{"compound": "zirconium titanium nitride ZrTi3N2", "space_group": "Imma", "system": "at 8 gigapascals", "method": "DFT-HSE06", "remark": "without LO-TO splitting", "highest optical phonon frequency at Γ [1/cm]": 679}
{"compound": "rhombohedral Bi", "space_group": "R-3m", "system": "(11-20)-plane biaxial strain: +1.6%, cell clamped out of plane", "method": "DFT-r2SCAN", "remark": "without LO-TO splitting", "highest optical phonon frequency at Γ [1/cm]": 114, "experiment": "unstrained Bi (rhombohedral (A7), R-3m): highest zone-centre phonon = 98 cm⁻¹ (Raman)"}
{"compound": "yttrium scandium oxide Y3ScO6", "space_group": "R-3", "system": "[11-20] axis strained uniaxially by +2%", "method": "DFT-r2SCAN", "remark": "without LO-TO splitting", "highest optical phonon frequency at Γ [1/cm]": 626}
{"compound": "HgTe", "space_group": "F-43m", "system": "+1.2% biaxial strain in the (001) plane", "method": "SOGGA", "remark": "without LO-TO splitting", "highest optical phonon frequency at Γ [1/cm]": 112, "experiment": "HgTe (zinc blende, F-43m): highest zone-centre phonon = 116 cm⁻¹ (film, 1.5 K, resonant Raman scattering)"}
{"compound": "intermetallic MnRuCoAl", "space_group": "F-43m", "method": "DFT-PBEsol", "remark": "without LO-TO splitting", "highest optical phonon frequency at Γ [1/cm]": 349}
{"compound": "intermetallic SrMgZnGa2", "space_group": "I-4m2", "system": "biaxially strained by -0.75% in the (110) plane", "method": "DFT-HSE06", "remark": "without LO-TO splitting", "highest optical phonon frequency at Γ [1/cm]": 244}
{"compound": "silver copper fluoride AgCuF6", "space_group": "P312", "system": "applied [11-20]–[1-100] shear of +3.6%", "method": "HISS", "remark": "without LO-TO splitting", "highest optical phonon frequency at Γ [1/cm]": 578}
{"compound": "NaYIn2Br6", "space_group": "R3", "system": "+5.4% shear strain between [0001] and [11-20]", "method": "DFT-PBEsol", "remark": "without LO-TO splitting", "highest optical phonon frequency at Γ [1/cm]": 192}
{"compound": "SrGe2Bi", "space_group": "P4/mmm", "method": "DFT-r2SCAN", "remark": "without LO-TO splitting", "highest optical phonon frequency at Γ [1/cm]": 159}
{"compound": "VPt", "space_group": "P4/mmm", "system": "+1% biaxial strain in the (001) plane", "method": "HSE12s+SOC", "remark": "without LO-TO splitting", "highest optical phonon frequency at Γ [1/cm]": 248}
{"compound": "CsMgSbBr6", "space_group": "P312", "system": "at 6 gigapascals", "method": "DFT-PBEsol", "remark": "without LO-TO splitting", "highest optical phonon frequency at Γ [1/cm]": 302}
{"compound": "PdAl2F6", "space_group": "Fm-3m", "method": "DFT (LDA)", "remark": "without LO-TO splitting", "highest optical phonon frequency at Γ [1/cm]": 555}
{"compound": "palladium gallium oxide PdGaO2", "space_group": "R-3m", "method": "SevenNet-0 (machine-learned potential)", "remark": "without LO-TO splitting", "highest optical phonon frequency at Γ [1/cm]": 637}
{"compound": "Ca2GeSe3", "space_group": "P-3m1", "method": "PET-OMAD-S (machine-learned potential)", "remark": "without LO-TO splitting", "highest optical phonon frequency at Γ [1/cm]": 250}
{"compound": "Pt2Si", "space_group": "I4/mmm", "system": "+2% uniaxial strain along [001], other dimensions held", "method": "DFT-HSE06", "remark": "without LO-TO splitting", "highest optical phonon frequency at Γ [1/cm]": 317}
{"compound": "2H-CuAlO2", "space_group": "P63/mmc", "system": "biaxially strained by -2% in the (11-20) plane", "method": "DFT-PBEsol", "remark": "without LO-TO splitting", "highest optical phonon frequency at Γ [1/cm]": 867, "experiment": "unstrained CuAlO2 (delafossite, R-3m): highest zone-centre phonon = 767 cm⁻¹ (powder, Raman spectroscopy)"}